DFT results

| formula | space group | system | theory | remark | result | experiment |
|---|---|---|---|---|---|---|
| rhombohedral BaAu4Bi2 | R-3m | -2% biaxial strain parallel to (0001) | PBE | - | unit-cell parameter a 4.832 Å; unit-cell edge length c 28.86 Å; density ρ 11.47 g cm⁻³; mean nearest-neighbour distance 2.955 Å; shortest bond length from Bi to its first coordination sphere 2.863 Å; maximum distance from Bi to its first-shell neighbors 3.024 Å | - |
| trigonal Lu2YSc3O9 | P3m1 | +3% biaxial strain parallel to (0001) | r2SCAN | - | unit-cell parameter a 3.608 Å; unit-cell edge length c 16.45 Å; density ρ 6.428 g cm⁻³; mean nearest-neighbour distance 2.197 Å; shortest bond length from Y to its first coordination sphere 2.191 Å; maximum distance from Y to its first-shell neighbors 2.191 Å | - |
| rhombohedral EuMnO2 | R-3m | +2% biaxial strain parallel to (0001) | PBE | not the ground state | unit-cell parameter a 3.490 Å; unit-cell edge length c 15.78 Å; density ρ 7.148 g cm⁻³; mean nearest-neighbour distance 2.374 Å; shortest bond length from O to its first coordination sphere 2.340 Å; maximum distance from O to its first-shell neighbors 2.477 Å | - |
| rhombohedral BiSbTe3 | R-3m | +3% strain applied along the [1-100] axis | PBE+D3(BJ) | - | unit-cell parameter a 4.420 Å; unit-cell edge length c 59.33 Å; density ρ 7.216 g cm⁻³; mean nearest-neighbour distance 3.075 Å; shortest bond length from Sb to its first coordination sphere 3.020 Å; maximum distance from Sb to its first-shell neighbors 3.178 Å | - |
| B2NP | P3m1 | - | PBE | - | unit-cell parameter a 2.897 Å; unit-cell edge length c 4.871 Å; density ρ 3.123 g cm⁻³; mean nearest-neighbour distance 1.699 Å | - |
| cubic BaSrFeBiO6 | F-43m | - | PBEsol | not the ground state | unit-cell parameter a 8.185 Å; density ρ 7.096 g cm⁻³; mean nearest-neighbour distance 2.113 Å; shortest bond length from O to its first coordination sphere 1.873 Å; maximum distance from O to its first-shell neighbors 1.873 Å | - |
| rhombohedral PbTiS3 | R3m | - | rev-vdW-DF2 | - | unit-cell parameter a 3.590 Å; unit-cell edge length c 29.70 Å; density ρ 5.279 g cm⁻³; mean nearest-neighbour distance 2.534 Å | PbTiS3 (tetragonal): density 5.74 g/cm³ (calculated from X-ray cell) |
| rhombohedral Y6ScInN8 | R-3m | -2% biaxial strain parallel to (10-10) | PBEsol | - | unit-cell parameter a 3.408 Å; unit-cell edge length c 64.43 Å; density ρ 6.292 g cm⁻³; mean nearest-neighbour distance 2.345 Å; shortest bond length from Y to its first coordination sphere 2.342 Å; maximum distance from Y to its first-shell neighbors 2.428 Å | - |
| Si3Ge5 | Pm | - | PBEsol | - | unit-cell parameter a 6.819 Å; cell parameter along the b axis 3.948 Å; unit-cell edge length c 12.94 Å; density ρ 4.265 g cm⁻³; mean nearest-neighbour distance 2.401 Å; lattice parameter β (conventional cell) 90.02 deg | - |
| orthorhombic GeSi2O6 | C222 | +2% biaxial strain parallel to (100) | PBEsol | - | unit-cell parameter a 5.070 Å; cell parameter along the b axis 9.266 Å; unit-cell edge length c 5.809 Å; density ρ 2.736 g cm⁻³; mean nearest-neighbour distance 1.646 Å; ε_zz (z normal to the (100) plane) -1.980 % | - |
| tetragonal K2SnCl6 | P4/mnc | - | PBEsol | - | unit-cell parameter a 6.914 Å; unit-cell edge length c 10.26 Å; density ρ 2.774 g cm⁻³; mean nearest-neighbour distance 2.621 Å; shortest Sn nearest-neighbor distance 2.439 Å | a = 7.058, c = 9.978 Å (diffraction); K2SnCl6 (cubic, Fm-3m): density 2.71 g/cm³ |
| trigonal SrCd2As2 | P-3m1 | +1% strain applied along the [1-100] axis | PBEsol | - | unit-cell parameter a 4.472 Å; unit-cell edge length c 7.321 Å; density ρ 6.093 g cm⁻³; mean nearest-neighbour distance 2.800 Å; shortest bond length from Cd to its first coordination sphere 2.713 Å; maximum distance from Cd to its first-shell neighbors 2.811 Å | unstrained SrCd2As2 (P-3m1): a = 4.46, c = 7.42 Å |
| V2CoNiSi8 | R3m | - | PBE | - | unit-cell parameter a 3.650 Å; unit-cell edge length c 43.98 Å; density ρ 4.361 g cm⁻³; mean nearest-neighbour distance 2.356 Å; shortest bond length from V to its first coordination sphere 2.500 Å; maximum distance from V to its first-shell neighbors 2.698 Å | - |
| Sn2Ge2SeTe3 | Cm | -2% uniaxial strain along [001] | PBE | - | unit-cell parameter a 14.51 Å; cell parameter along the b axis 4.318 Å; unit-cell edge length c 7.604 Å; density ρ 6.002 g cm⁻³; mean nearest-neighbour distance 2.883 Å; shortest bond length from Ge to its first coordination sphere 2.871 Å | - |
| Ba3TiV2O9 | P-3m1 | - | PBE+U | - | unit-cell parameter a 5.767 Å; unit-cell edge length c 13.96 Å | - |
| beta-W-type Nb3In | - | - | PBEsol | - | unit-cell parameter a 5.259 Å; density ρ 8.986 g cm⁻³; mean nearest-neighbour distance 2.707 Å | a = 5.304 Å (annealed) |